First-principles data

We ran PBEsol on Ga1 Mg3 N1 (space group Pm-3m, no. 221) and found that its density of states within about 0.2 eV of the Fermi level is 0.310 states/eV per atom, its shear modulus (Hill average) is 53.83 GPa, its Young's modulus (Hill average) is 130.9 GPa, its elastic constant C11 is 133.9 GPa, its elastic constant C12 is 48.38 GPa and its elastic constant C44 is 62.81 GPa.
When Ta3Rh (space group Fm-3m) is calculated with r2SCAN (remark: without LO-TO splitting), the highest zone-center phonon frequency is 192 cm-1.
When Cl2 Se2 Ti1 (space group P-1, no. 2) is calculated with rVV10, the lowest optical phonon at the zone centre (negative if imaginary) is 64.03 cm⁻¹.
When Cd6 S5 Se1 (space group P-3m1, no. 164) is calculated with HSE06, the lowest optical phonon at the zone centre (negative if imaginary) is 35.68 cm⁻¹.
When F6 K1 Li5 (space group C2/m, no. 12) is calculated with PET-MAD-S 1.6 (machine-learned potential) (remark: doubtful: the cell and its end members may not have kept one structure), the energy of mixing from KF and LiF in the Fm-3m structure is 114.6 meV/atom.
We ran LDA on Cr1 Rh3 (space group Pm-3m, no. 221) and found that its net magnetic moment is 0.3 μB/atom.
When Fe1 Pd1 (space group I41/amd, no. 141) is calculated with r²SCAN+SOC, the density of states within about 0.2 eV of the Fermi level is 0.913 states/eV per atom, the largest spin moment on one atom is 3.230 μB and the largest orbital moment on one atom, in size is 0.048 μB. Measurements on Fe1 Pd1 (CuAuI type, P4/mmm) find an ordered moment of 2.85 μB (for Fe).
We ran LDA on Cu1 Mo1 Nb1 Zr1 (space group F-43m, no. 216) and found that its density of states within about 0.2 eV of the Fermi level is 0.839 states/eV per atom and its mean Fermi velocity is 3.890 10⁵ m/s.
When B1 Br2 O3 Rb1 Zn2 (space group R32, no. 155) is calculated with r²SCAN+D4 (remark: without LO-TO splitting), the highest zone-center phonon frequency is 1263 cm-1.
We ran r2SCAN on Zr4AgZn (space group P4/mmm) (on the lattice of Ti4AgZn) and found that its resistivity times mean free path, ρλ (along c) is 15.19 10⁻¹⁶ Ω m².
We ran HSE06 on Ag1 Au2 Ca1 Zn2 (space group P-3m1, no. 164) and found that its formation energy is -0.4 eV/atom.
We ran r2SCAN on Ag1 Ge1 In1 S3 Te1 (space group P1, no. 1) and found that its bulk modulus is 32 GPa.
When Sn2SSe3 (space group Pm) is calculated with DD-RSH-CAM+SOC, the calculated band gap is 1.5 eV.
We ran r2SCAN on Ag3 Au1 Se2 (space group R32, no. 155) (uniaxial [11-20] strain of -2%) and found that its calculated band gap is 0.2 eV. When unstrained Ag3 Au1 Se2 (I4132) is measured, the band gap is 0.9 eV (powder, diffuse reflectance).
When K1 Li1 S2 Zn1 (space group I-4m2, no. 119) is calculated with PET-OMat-S (machine-learned potential), the volume is 21 Å³/atom.
When FrRbLuInI6 (space group F-43m) is calculated with r²SCAN+D4, the mean electron effective mass is 0.36 m_e.